DFT results

According to r2SCAN, Cs4CdGa12Sb6P4 (Cm) has a magnetic moment of 0.00 μB/atom.
According to r²SCAN+rVV10, In4Ge4O13F (F-43m) has a shear modulus of 68 GPa and a Young's modulus of 184 GPa.
At the r²SCAN+rVV10 level, RbTl2LaS3 (P2_1/m) shows a shear modulus of 11.1 GPa and a Young's modulus of 28.5 GPa.
According to r²SCAN+rVV10, ZnSi2As2 (I4_1/amd) has a bulk modulus of 82 GPa.
According to r2SCAN, NaGeN (P6_3mc) has a formation energy of -0.21 eV/atom.
At the r2SCAN level, KAsP2O7 (P2_1/c) shows a volume of 14.8 Å³/atom.
At the r2SCAN level, MoTcAlB2 (Cmcm) shows a formation energy of -0.51 eV/atom.
At the r2SCAN level, Al2Mo3O12 (Ia-3d) shows a bulk modulus of 69 GPa.
At the r2SCAN level, Ca2AgO3 (Aem2) shows a formation energy of -2.21 eV/atom.
According to r2SCAN, a (110)-oriented surface of Ce3Be3Al2O12 (Ia-3d) has a surface energy of 1.73 J/m2.
According to r²SCAN+rVV10, MgAl2Te4 (R-3m) has a shear modulus of 16 GPa and a Young's modulus of 41 GPa.
According to LDA, LaRuRh2Si2 (Imma) has a volume of 15.8 Å³/atom.
At the r2SCAN level, pyrochlore Nd2Sn2O7 (temperature: 300, grain: 20) shows a lattice thermal conductivity along c at 300 K by the Boltzmann equation in r2SCAN of 5.77 W/(m K).
At the r²SCAN+rVV10 level, Mg3GeTe4 (R-3m) shows a formation energy of -0.74 eV/atom.
According to HSE06, Mo2Be2C3 (P6_3/mmc) has a calculated band gap of 0.00 eV.
At the HSEsol level, TeO2 (Fdd2) shows a volume of 15.4 Å³/atom. Experimentally, TeO2 (P41212) has a volume of 14.70 Å³/atom (diffraction).
According to Boltzmann equation in r²SCAN, GaGe8As (Imm2) (temperature: 300) has a mean lattice thermal conductivity in r2SCAN at 300 K of 39.7 W/(m K), a lattice thermal conductivity in its worst direction at 300 K by the Boltzmann equation in r2SCAN of 35.30 W/(m K), a ratio of the best direction's lattice thermal conductivity to the worst's at 300 K by the Boltzmann equation in r2SCAN of 1.23, a mean width of the phonons, as a share of their frequency, at 300 K by the Boltzmann equation in r2SCAN of 0.45 % and a share of the lattice thermal conductivity that is tunnelling between modes at 300 K by the Boltzmann equation in r2SCAN of 1.97 %.
According to r²SCAN+rVV10, a (321)-oriented surface of CsRbCd2MnTe4 (Ima2) has a surface energy of 0.34 J/m2.
According to r²SCAN's bands fitted to HSE06's (with spin-orbit coupling), AgGaTeS (Cc) (temperature: 900, bands: hse06, carriers: electrons, doping: 19) has a band gap of the bands used, in HSE06 with spin-orbit coupling of 1.53 eV.
According to r2SCAN, KCu3Au2 (P6/mmm) has a ratio of the second-greatest to the greatest of the three principal plasma energies of 0.60, a share of sunlight that a flat surface absorbs of 38 %, a transmittance of daylight through a film 10 nm thick of 32 %, a plasmonic quality −ε1/ε2 at 633 nm of 0.30, a reflectance at 633 nm of 62 % and a contrast of the reflectance between polarisations at 633 nm of 23 points.
According to r2SCAN, Cu3Mg2SbO6 (R-3c) has a lattice thermal conductivity along a at 300 K by the Boltzmann equation in r2SCAN of 13.46 W/(m K), a lattice thermal conductivity along b at 300 K by the Boltzmann equation in r2SCAN of 13.46 W/(m K), a lattice thermal conductivity along c at 300 K by the Boltzmann equation in r2SCAN of 15.89 W/(m K), a free path beyond which half of the heat is carried at 300 K by the Boltzmann equation in r2SCAN of 63.9 nm, a mean lattice thermal conductivity with one isotope of each element at 300 K by the Boltzmann equation in r2SCAN of 14.57 W/(m K) and a share of the heat-carrying phonons' scattering that is by four-phonon collisions at 300 K by the Boltzmann equation in r2SCAN of 17.2 %.
At the r²SCAN+DMFT at 600 K, paramagnetic, with an assumed rate for phonons level, CuCo3O6 (C2/m) (double counting: following, bands: r2scan, kelvin: 600) shows a resistivity at 600 K by DMFT of 861 μΩ cm.
At the r²SCAN+rVV10 level, SbAsSe3 (P3m1) shows a shear modulus of 18 GPa and a Young's modulus of 46 GPa.
According to r²SCAN+U, TlMnO2 (P-1) has a largest atomic moment of 3.25 μB, a magnetisation of 0.00 T and a lead of parallel spins over the best other order of -47 meV per magnetic atom.